Calculated properties

Compound, Space group, System, Theory, Remark, Result, experiment
InGa3AlP5, R3m, -, DFT (PBEsol), -, me* 0.12 m_e, -
FrCoF6, R-3, -, r2SCAN+rVV10, -, calculated electronic band gap 0.36 eV, -
Sc2ZnSnN4, Pm, -, TASK, -, me* 0.24 m_e, -
1T-PtS2, P-3m1, +1.5% biaxial strain in the (10-10) plane, DFT-LDA, without LO-TO splitting, ω_max(Γ) 331 1/cm, "PtS2 (P-3m1): highest zone-centre phonon 343 cm⁻¹ (film, Raman)"